monoclinic KZn₄(BO₃)₃ (P2/c, #13) / HSEsol / length of lattice vector a 6.889 Å / lattice parameter b 4.966 Å / c 12.519 Å / ∠(a, c) 93.47 deg
rock-salt terbium mononitride / rVV10 (remark: 4f levels left out) / calculated bandgap energy 0.06 eV
rhombohedral LiSn₂As₂ (R3̄m, #166) / rev-vdW-DF2 / length of lattice vector a 4.022 Å / c 25.344 Å
6H-B Ba₃NiSb₂O₉ / PBE+D3 / high-frequency dielectric constant 6.04
inverse spinel magnesium ferrite (Imma, #74) / DFT-HSE06 / calculated bandgap energy 2.72 eV
α-hafnium / PBE+D3 / bulk modulus B0 112 GPa; vs experiment: bulk modulus = 110 GPa (hexagonal)
cubic thorium oxide / DFT (LDA) / mean atomic volume 14.0 A^3/atom; vs experiment: volume = 14.57 Å³/atom (diffraction)
monoclinic NaBa₂Cu₃S₅ (C2/m, #12) / rVV10 / length of lattice vector a 16.634 Å / lattice parameter b 5.582 Å / c 10.439 Å / ∠(a, c) 98.54 deg